Computed values

| Formula | Symmetry | System | experiment | Theory | Remark | Highest phonon wavenumber at q = 0 (without LO–TO splitting) [cm^-1] |
|---|---|---|---|---|---|---|
| SnGeO4 | Cmmm | +1.5% uniaxial strain along [100] | - | rigid-ion Morse (force field) | without LO-TO splitting | 906 |
| alpha-SnO | P4/nmm | - | - | rev-vdW-DF2 | without LO-TO splitting | 444 |
| AgCuNiSn | #25 | - | - | PET-OMat-S (machine-learned potential) | without LO-TO splitting | 203 |
| S2SeTe3Zn6 | #8 | - | - | SevenNet-0 (machine-learned potential) | without LO-TO splitting | 247 |
| B3 MgO | - | keeping the ZnO lattice | unstrained MgO (rocksalt, Fm-3m): highest zone-centre phonon = 401 cm⁻¹ (powder, IR absorption) | PBEsol | without LO-TO splitting | 507 |
| AsNb | #109 | (001) biaxial strain, ε∥ = +2.4%, ε⊥ = 0 | unstrained AsNb (body-centred tetragonal, non-centrosymmetric (C4v), I41md): highest zone-centre phonon = 275 cm⁻¹ (single crystal, 300 K, Raman spectroscopy) | PBE | without LO-TO splitting | 240 |
| ordered W0.5Mo0.5S2 | - | nanosheet, both in-plane lattice constants changed by -1% | - | Stillinger-Weber (force field) | without LO-TO splitting | 498 |
| ordered CdSe0.5S0.5 | #115 | +1.5% (001) biaxial strain | - | Stillinger-Weber (force field) | without LO-TO splitting | 366 |